Simulation summary

According to DFT (PBEsol), Fe8GaGe2 (space group Immm) (remark: doubtful: it relaxed to a cell whose proportions differ from the given one's by over 8%) has a V/N of 12.1 A^3/atom.

According to DFT (PBEsol), La2Zr2O7 (space group Fd-3m) ((111) biaxial strain, ε = +1.2%) has a V/N of 14.3 A^3/atom. As measured, unstrained La2Zr2O7 (Fd-3m) has a volume of 14.35 Å³/atom (diffraction).

At the rVV10 level, C4H6As10 (space group P21/c) shows a V/N of 18.0 A^3/atom.

At the rev-vdW-DF2 level, GaSbSe (space group Cm) shows a V/N of 29.6 A^3/atom.

At the hybrid DFT (HSE06) level, CaAg2S2 (space group P-3m1) (pressure: 10 GPa) shows a V/N of 18.5 A^3/atom.

At the DFT (r2SCAN) level, RuCo2NiAl2 (space group P3m1) (pressure: 7.5 GPa) shows a V/N of 11.4 A^3/atom.

At the LAK level, zinc-blende AlN (pressure: 6 GPa) shows a V/N of 10.2 A^3/atom. In the lab, AlN (P63mc) at ambient pressure shows a volume of 10.43 Å³/atom (diffraction).

According to hybrid DFT (HSE06), CaCoGe (space group Pnma) (at 6 GPa) has a V/N of 16.2 A^3/atom.

At the HSE06+D3 level, C10H22Cl4Se2Sn (space group C2/c) (at 2 GPa) shows a V/N of 10.2 A^3/atom. When C10H22Cl4Se2Sn (C2/c) at ambient pressure is measured, the volume is 11.67 Å³/atom (120 K, diffraction).

At the DFT (r2SCAN) level, Nb5C4N (space group R-3m) (pressure: 5 GPa) shows a V/N of 11.0 A^3/atom.

At the PET-MAD-S 1.6 (machine-learned potential) level, NbGe (space group Immm) (+0.75% [100] uniaxial strain) shows a V/N of 17.5 A^3/atom.

At the DFT (PBEsol) level, NiGaSe2 (space group P-4m2) shows a V/N of 20.6 A^3/atom.